Task: estimate the DFT-r2SCAN result for Zr2CoRh (P2_1/m).
Answer: bulk modulus B0 145 GPa

Task: estimate the r2SCAN+U result for Mn2InTaO6 (R3).
Answer: bulk modulus B0 176 GPa

Task: estimate the DFT-r2SCAN result for Ca5Ag2Au (I4/mcm).
Answer: bulk modulus B0 36 GPa

Q: What does r2SCAN+rVV10 give for SrCaBi3 (Pnna)?
A: The bulk modulus B0 is 41 GPa.

As measured, Zn2V2O7 (C2/c) has a bulk modulus of 58 GPa (powder, synchrotron XRD under pressure).
Q: What does DFT-r2SCAN give for Zn2V2O7 (P-1)?
A: The bulk modulus B0 is 109 GPa.

Q: What does DFT-r2SCAN give for Hf3TaB4 (Pm)?
A: The bulk modulus B0 is 223 GPa.

Task: estimate the r2SCAN+U result for MnCr2SbO8 (Cmmm).
Answer: bulk modulus B0 230 GPa

Task: estimate the DFT-r2SCAN result for LaTaNbGe2 (I-4m2).
Answer: bulk modulus B0 122 GPa

Q: What does DFT-r2SCAN give for Ir4InB4 (P4_2/n)?
A: The bulk modulus B0 is 234 GPa.

Task: estimate the DFT-r2SCAN result for Pd4Ge (P-1).
Answer: bulk modulus B0 164 GPa

Task: estimate the DFT-r2SCAN result for Ti3CO (C2/c).
Answer: bulk modulus B0 187 GPa

Task: estimate the DFT-r2SCAN result for Zn2Ti3O8 (C2/m).
Answer: bulk modulus B0 157 GPa

Task: estimate the DFT-r2SCAN result for CoNi9Pt2 (P4/mmm).
Answer: bulk modulus B0 219 GPa

Task: estimate the DFT-r2SCAN result for HfIrAl (Pnma).
Answer: bulk modulus B0 178 GPa

Q: What does DFT-r2SCAN give for Ca2VPt7P3 (I-4m2)?
A: The bulk modulus B0 is 165 GPa.

Task: estimate the DFT-r2SCAN result for HfPtCuAl (F-43m).
Answer: bulk modulus B0 176 GPa